Compound & Symmetry & Case & Method & Remark & Result & observed \\
\hline
MoCu2Al & P4/mmm & - & DFT (LDA) & - & density of states within about 0.2 eV of the Fermi level 0.298 states/eV per atom; mean Fermi velocity 6.286 10⁵ m/s & - \\
cubic double perovskite CoFeSr$_2$O$_6$ & - & - & DFT-PBE & - & density of states within about 0.2 eV of the Fermi level 0.419 states/eV per atom; spin polarisation near the Fermi level -63.28 %; largest spin moment on one atom 2.625 μB & - \\
TaTiSiGe & Pmmn & +1.2% isotropic strain within the (100) plane & DFT-PBE & - & density of states within about 0.2 eV of the Fermi level 0.461 states/eV per atom; energy relative to the unstrained cell 2.712 meV/atom; mean in-plane stress, positive in tension 2.363 GPa & - \\
SnTiSSe$_3$ & - & 2D sheet & WC+SOC & - & density of states within about 0.2 eV of the Fermi level 0.221 states/eV per atom & - \\
Pd$_4$MnMgLi$_2$ & R-3m & -1.2% isotropic strain within the (0001) plane & DFT-PBE & - & density of states within about 0.2 eV of the Fermi level 0.235 states/eV per atom; spin polarisation near the Fermi level -4.57 %; largest spin moment on one atom 4.009 μB & - \\
Ge2PbC3 & P3m1 & -1.5% uniaxial strain along [0001] & TPSS & - & density of states within about 0.2 eV of the Fermi level 0.143 states/eV per atom & - \\
Pb$_2$CaLi & F-43m & - & DFT-PBE & - & density of states within about 0.2 eV of the Fermi level 0.455 states/eV per atom; mean Fermi velocity 6.209 10⁵ m/s & - \\
SnCdSTe & P3m1 & lattice fixed to that of CdHgSTe & DFT-PBEsol & doubtful & density of states within about 0.2 eV of the Fermi level 0.117 states/eV per atom & - \\
NbSiC$_2$ & P3m1 & - & DFT-PBE & - & density of states within about 0.2 eV of the Fermi level 0.387 states/eV per atom & - \\
PtNi & R-3m & - & LAK & - & density of states within about 0.2 eV of the Fermi level 0.390 states/eV per atom; mean Fermi velocity 7.294 10⁵ m/s; spin polarisation near the Fermi level -16.83 %; largest spin moment on one atom 1.094 μB & Ni0.5Pt0.5 (alloy, Fm-3m): ordered moment = 0.28 μB (for Ni, magnetic diffuse neutron scattering) \\
AlBNP & P3m1 & on the lattice of GaBNP & rev-vdW-DF2 & - & density of states within about 0.2 eV of the Fermi level 0.137 states/eV per atom & - \\
cubic perovskite BaMoO3 & Pm-3m & at 6 GPa & DFT-PBEsol & - & density of states within about 0.2 eV of the Fermi level 0.350 states/eV per atom & - \\
Ag3CuSn4 & P-3m1 & - & DFT-PBE & - & density of states within about 0.2 eV of the Fermi level 0.383 states/eV per atom & - \\
Co$_2$MgO$_3$ & P3m1 & at 16 GPa & DFT-PBEsol & doubtful & density of states within about 0.2 eV of the Fermi level 0.620 states/eV per atom; spin polarisation near the Fermi level -24.01 % & - \\
HfTiSi4 & Amm2 & -1.5% uniaxial strain along [001] & DFT-PBE & doubtful: the average over energy may be far from the value at the Fermi level itself, and can even change the other way & density of states within about 0.2 eV of the Fermi level 0.245 states/eV per atom & - \\
Cu$_3$Ni & Cmmm & -2.4% isotropic strain within the (100) plane & DFT (LDA) & - & density of states within about 0.2 eV of the Fermi level 0.495 states/eV per atom; mean Fermi velocity 5.053 10⁵ m/s & - \\